Ba2HgNi (space group R3m, No. 160), on the lattice of Ba2NiZn
functional: r²SCAN
density of states within about 0.2 eV of the Fermi level: 0.884 states/eV per atom
mean Fermi velocity: 2.823 10⁵ m/s

EuGe2Ir2 (space group I4/mmm, No. 139)
functional: r²SCAN
energy of formation: -0.79 eV per atom

CGaNSi (space group P3m1, No. 156)
functional: r²SCAN
density: 4.768 g/cm³
mean distance to the nearest neighbour: 1.854 Å
lattice constant a: 3.118 Å
lattice constant c: 5.123 Å
mean distance from the Ga site to its 4 nearest neighbours: 1.968 Å

half-Heusler LiNZn, +1% uniaxial strain along [111]
functional: GW (G0W0@PBEsol)
calculated smallest direct gap: 1.435 eV
experimental value: unstrained LiNZn (F-43m): band gap = 1.98 eV (photoacoustic spectroscopy)